Simulation summary

crystal	symmetry	case	measured	theory	remark	result
BaLa₂In₂S₇	No. 55	at the r2SCAN geometry	-	an optimally tuned hybrid with spin-orbit coupling	-	calculated VBM–CBM gap 2.65 eV
TlAgSe₂	No. 162	-	volume 28.01 Å³/atom (diffraction)	r2SCAN0	it relaxed far from the starting structure	atomic volume 33.2 Å3/atom
mercury thiochromite (HgCr₂S₄)	No. 227	-	optical gap 1.4 eV (optical absorption edge)	r2SCANh	-	calculated Eg (direct) 1.13 eV
cementite (triiron carbide)	-	-	saturation moment per atom 1.2 μB (cementite, 291 K, average per Fe atom at 18 C)	PBE+D3	-	magnetic moment per atom 1.32 μB/atom
Ca3Al2Si3O12	Ia-3d	-	bulk modulus 169 GPa (garnet, adiabatic)	revPBE	-	bulk modulus B0 143 GPa
rock-salt strontium monoselenide	No. 225	-	optical gap 3.73 eV (NaCl type, 300 K, absorption edge)	r²SCAN	-	calculated VBM–CBM gap 2.66 eV
Cs₂MgGe₃Se₈	No. 19	-	volume 30.95 Å³/atom (293 K, diffraction)	AM05	-	atomic volume 34.3 Å3/atom
hcp hafnium metal	No. 194	-	bulk modulus 110 GPa (hexagonal)	PBEsol, Reuss's bound at 300 K, on the crystal relaxed again in that	-	bulk modulus B0 111 GPa